DFT results

CsRbMgFeH6 in P3m1 by N12-SX => calculated minimum direct band gap 3.661 eV
Ge3Sn2Se2Te3 in C2/m by PET-OMat-S (machine-learned potential) => E_f -0.19 eV atom⁻¹
MnTeS2 in R-3m, +1% biaxial strain in the (0001) plane by LDA => ΔE vs. the undeformed cell 2.112 meV/atom, mean in-plane stress (negative in compression) 1.685 GPa
C7H8O2Se in P-1 by rVV10 => atomic volume 9.9 Å³ per atom
Mg2Zn3S2Se3 in Imm2 by r2SCAN => θD from elastic constants 295.8 K
PdAuAgSn2 in P3m1 by PBEsol => E_f -0.18 eV atom⁻¹
WMnAs in P4/nmm by PET-OMat-S (machine-learned potential) (remark: not the ground state) => single-crystal elastic constant C44 19.98 GPa, Poisson's ratio (Hill) 0.415
RuCu3Al3 in R3m, +2% uniaxial strain along [11-20], other dimensions held by PBEsol => calculated band gap 0.00 eV
P2S3 in P21/m by HSE06+D3(BJ) => CBM effective mass 0.04 m_0
ZrNi6Zn in P-6m2 by SevenNet-l3i5 (machine-learned potential) => softest optical mode frequency at q = 0 (negative if unstable) 102.2 cm^-1
MgTe in P-3m1 by r²SCAN+D3(BJ) => atomic volume 32.8 Å³ per atom; vs experiment: MgTe (P63mc): volume = 32.42 Å³/atom (diffraction)
LaSb2 in P4/nmm by PBEsol+SOC => DOS near EF (about ±0.4 eV) 0.704 states/eV per atom
C12H24N2S2 in P-1, at 4.5 GPa by HSE06+D3(BJ) => CBM effective mass 2.21 m_0
Ag in Fm-3m, +1.5% biaxial strain in the (110) plane, other dimensions held by SCC-DFTB (tight binding) => DOS near EF (about ±0.2 eV) 0.346 states/eV per atom, average Fermi velocity 11.53 10⁵ m/s, ΔE vs. the undeformed cell 5.944 meV/atom, mean in-plane stress (negative in compression) 3.225 GPa
S in C2/c, +1.5% shear strain between [010] and [001] by LDA => calculated minimum direct band gap 1.051 eV
PdAgBr6 in C2/m by r²SCAN+D3(BJ) => E_f -0.46 eV atom⁻¹
In4Pd6SnPb in C2/m, +0.5% biaxial strain in the (100) plane by r2SCAN => distance from Pd to its farthest first-shell neighbor 3.595 Å, strain perpendicular to the (100) plane -0.548 %
ZrAuSn in P-6m2 by WC (remark: doubtful: it includes the strain energy of another functional's geometry) => E_f -0.51 eV atom⁻¹
Mn2Pt5Co in P3m1 by r2SCAN => DOS near EF (about ±0.2 eV) 0.632 states/eV per atom, electron spin polarization in an energy window around EF 8.47 %, maximum atom-resolved spin moment 4.035 μB
Ca3Ag3SbP2 in P-6, on the lattice of Ca3Ag3AsP2 by r2SCAN => calculated band gap 0.00 eV
PtPdSi in P4/nmm by r2SCAN => E_f -0.66 eV atom⁻¹
Mo15Sn2Se19 in R-3c, -2% biaxial strain in the (0001) plane by PBEsol => softest optical mode frequency at q = 0 (negative if unstable) 29.27 cm^-1
Mg2SiO4 in P-3m1, -1.6% biaxial strain in the (0001) plane by rigid-ion Morse (force field) => atomic volume 10.5 Å³ per atom; vs experiment: unstrained Mg2SiO4 (Pnma): volume = 10.31 Å³/atom (77 K, diffraction)
SrLaVO4 in Cmmm by PBEsol => DOS near EF (about ±0.4 eV) 0.348 states/eV per atom, electron spin polarization in an energy window around EF 54.42 %, maximum atom-resolved spin moment 1.355 μB